DFT results

crystal & symmetry & system & method & remark & top zone-centre optical mode [cm-1] & observed \\
\hline
Y2ZnFe3 & R-3m & - & PBEsol & without LO-TO splitting & 241 & - \\
V2W & C2/m & - & SevenNet-l3i5 (machine-learned potential) & without LO-TO splitting & 258 & - \\
SnZrPb2O7 & C2 & - & MACE-MPA-0 (machine-learned potential) & without LO-TO splitting & 608 & - \\
Ti2GaC & R3m & - & PET-MAD-S 1.6 (machine-learned potential) & without LO-TO splitting & 630 & - \\
Pd3Au & I4/mmm & -2.25% biaxial strain in the (100) plane, other dimensions held & EAM (force field) & without LO-TO splitting & 213 & - \\
NiAgAl & Cmcm & on the lattice of NiCuAl & PBEsol & without LO-TO splitting & 429 & - \\
P2OS2 & Cmc21 & on the lattice of As2OS2 & rVV10 & without LO-TO splitting & 1080 & - \\
ZnHg4SSeTe3 & Cm & on the lattice of CdHg4SSeTe3 & r2SCAN & without LO-TO splitting & 220 & - \\
AuIn & I41/amd & - & PBEsol & without LO-TO splitting & 143 & - \\
SrSi2-type BaSi2 & - & (001) in-plane biaxial strain of +1.2% & r2SCAN & without LO-TO splitting & 345 & BaSi2 (orthorhombic, Pnma): highest zone-centre phonon 486 cm⁻¹ (film, Raman microscopy) \\
clinosafflorite (CoAs2) & - & - & PBEsol & without LO-TO splitting & 332 & - \\
Nb2Cr3Mo & R-3m & (0001) in-plane biaxial strain of +0.5% & r2SCAN & without LO-TO splitting & 392 & - \\
LaPtGe2Al & I4mm & same cell size and shape as LaPtGe2Si & HSE06 & without LO-TO splitting & 367 & - \\
ScGa4N5 & I-4m2 & - & PBEsol & without LO-TO splitting & 714 & - \\
W & P6/mmm & - & HSE06 & without LO-TO splitting & 168 & - \\
Ag2CdSiSe3Te & Cm & (100) in-plane biaxial strain of +3% & PBEsol & without LO-TO splitting & 372 & - \\
Pd3Si2 & P-3m1 & - & PBEsol & without LO-TO splitting & 299 & - \\
Ta3VW4 & P4/mmm & - & PBEsol & without LO-TO splitting & 300 & - \\
NbMo2 & Fmmm & - & PBEsol & without LO-TO splitting & 238 & - \\
Mg3GeO & Pm-3m & - & SevenNet-0 (machine-learned potential) & without LO-TO splitting & 388 & - \\
SnCdSeTe & Pmn21 & - & LDA & without LO-TO splitting & 124 & - \\
Zr3CN2 & P-3m1 & - & PBEsol & without LO-TO splitting & 581 & - \\
rock-salt CrC & - & (110) in-plane biaxial strain of -0.8% & HSE06 & without LO-TO splitting & 432 & - \\
Mg2HgZn2Te5 & I-4m2 & 1.5 GPa & PBEsol & without LO-TO splitting & 303 & - \\